{"compound": "monoclinic Br2 Cs4 F1 H1", "space_group": "P2/m", "method": "SevenNet-0 (machine-learned potential)", "arithmetic mean of the Voigt and Reuss shear moduli [GPa]": 6.68, "Young's modulus (Voigt–Reuss–Hill average) [GPa]": 17.06, "maximum phonon frequency at Γ (simulation cell) [1/cm]": 483.4, "VRH Poisson's ratio": 0.277, "longitudinal wave speed cL in a polycrystal [km/s]": 2.459, "transverse wave speed cT in a polycrystalline solid [km/s]": 1.365}
{"compound": "Ca2LaTaO6", "space_group": "C2/m", "method": "MGGAC", "average electron effective mass [m_0]": 0.83}
{"compound": "Bi4Te3", "space_group": "R-3m", "method": "MACE-MPA-0+D3(BJ) (machine-learned potential)", "mean atomic volume [Å³ per atom]": 34.3}
{"compound": "HfZrO4", "space_group": "I-4m2", "method": "PBEsol", "mean atomic volume [Å³ per atom]": 14.1}
{"compound": "rhombohedral Al5 As4 Bi3 In2", "space_group": "R3m", "system": "[11̄00] axis strained by +1.6%, remaining dimensions unchanged", "method": "MACE-MPA-0 (machine-learned potential)", "remark": "without LO-TO splitting", "top zone-centre optical mode [1/cm]": 332}
{"compound": "triclinic Bi1 Br2 I4 Na2 Tl1", "space_group": "P1", "method": "PET-OMat-S (machine-learned potential)", "formation energy [eV/atom]": -1.04}
{"compound": "chalcopyrite copper aluminum diselenide", "system": "uniaxial [110] strain of +2.25%", "method": "LC-ωPBE", "mean atomic volume [Å³ per atom]": 21.3, "expt.": "unstrained CuAlSe2 (I-42d): volume 21.54 Å³/atom (diffraction)"}
{"compound": "monoclinic C2 Cr1 N4 Nb4 V1", "space_group": "Cm", "method": "PET-OMAD-S (machine-learned potential)", "remark": "without LO-TO splitting", "top zone-centre optical mode [1/cm]": 683}
{"compound": "tetragonal Au1 Cu1 Ga2 Te4", "space_group": "I4̄2m", "method": "HSE06", "theoretical lowest direct band-gap energy E_dir [eV]": 0.346, "hole conductivity effective mass (directional harmonic mean) [m_0]": 0.108}
{"compound": "rhombohedral Al1 Lu1 S6 Y2", "space_group": "R3", "method": "MACE-MPA-0+D3(BJ) (machine-learned potential)", "remark": "without LO-TO splitting", "top zone-centre optical mode [1/cm]": 353}
{"compound": "pyrite-type tin dioxide", "space_group": "Pa3̄", "system": "applied [110]–[001] shear of +2.25%", "method": "HSE06", "theoretical lowest direct band-gap energy E_dir [eV]": 2.721, "total energy per atom referenced to zero strain [meV per atom]": 2.183, "shearing stress [GPa]": 2.832, "expt.": "SnO2 (P42/mnm): band gap 3.6 eV (n-type)"}
{"compound": "γ-TiCu", "space_group": "P4/nmm", "system": "-2.4% biaxial strain in the (100) plane", "method": "r2SCAN", "mean atomic volume [Å³ per atom]": 13.8, "expt.": "unstrained TiCu (P4/nmm): volume 14.22 Å³/atom (diffraction)"}
{"compound": "orthorhombic Al2 Ti1", "space_group": "Cmcm", "method": "r2SCAN", "N(E) within ~0.2 eV of EF [states/eV per atom]": 0.676}
{"compound": "orthorhombic Ag1 Ba1 Ga1 Zn2", "space_group": "Imm2", "system": "pressurized to 2 GPa", "method": "r2SCAN", "cell parameter a [angstrom]": 4.634, "b-axis lattice constant [angstrom]": 4.700, "unit cell dimension c [angstrom]": 10.02, "crystallographic density Dx [g cm⁻³]": 6.783, "⟨dNN⟩ [angstrom]": 2.749}
{"compound": "tetragonal Fe2 Rh1 Ta1", "space_group": "I4/mmm", "method": "r2SCAN", "remark": "without LO-TO splitting", "top zone-centre optical mode [1/cm]": 276}
{"compound": "CaSn2S3", "space_group": "I4/mmm", "method": "r²SCANh", "remark": "doubtful", "theoretical lowest direct band-gap energy E_dir [eV]": 0.715}